First-principles data

| formula | symmetry | measured | theory | result |
|---|---|---|---|---|
| CdTi3 | Pm-3m | - | r2SCAN | max. atomic moment 1.11 μB; saturation magnetic polarisation J_s 0.64 T; Fermi-level spin polarization magnitude 65 %; energy change from FM to the most stable non-FM ordering 19 meV per magnetic atom |
| AuCu3-type MgPd3 | - | - | PBE | ρ 9.12 g/cc; energy relative to the most stable decomposition products 8 meV per atom; energy of cohesion 3.63 eV atom⁻¹; DOS at E_F 1.05 per eV per atom |
| MoN2V | P63/mmc | - | r2SCAN | ρ 7.63 g/cc; energy of cohesion 5.88 eV atom⁻¹; DOS at E_F 0.36 per eV per atom |
| CoO2Sr | P3121 | - | r2SCAN+U | ΔH_f -2.12 eV atom⁻¹ |
| SOCl2 | Pnma | - | r2SCAN+D4 | ΔH_f -0.69 eV atom⁻¹ |
| SiTe2 (silicon ditelluride) | C222 | - | rev-vdW-DF2 | magnetization M 0.00 Bohr magnetons per atom |
| La2MgNiO6 | R-3 | - | r2SCAN+U | magnetization M 0.00 Bohr magnetons per atom |
| Br6IP | P-421m | Br6IP (Pnma): volume 33.32 Å³/atom (200 K, diffraction) | r2SCAN+D4 | average volume per atom 37.9 Å³/atom |
| Ni2Te2Zr | I-42d | - | r2SCAN | magnetization M 0.00 Bohr magnetons per atom |
| NiTe2Zr6 | P-62m | - | r2SCAN | ρ 7.48 g/cc; energy relative to the most stable decomposition products -52 meV per atom; energy of cohesion 5.47 eV atom⁻¹; DOS at E_F 0.50 per eV per atom |
| Rb3S4Ta | Pnma | - | HSE06 | computed band gap 3.85 eV |
| BiILi2O2 | Pmm2 | - | r2SCAN+rVV10 | ρ 5.61 g/cc; energy of cohesion 3.65 eV atom⁻¹ |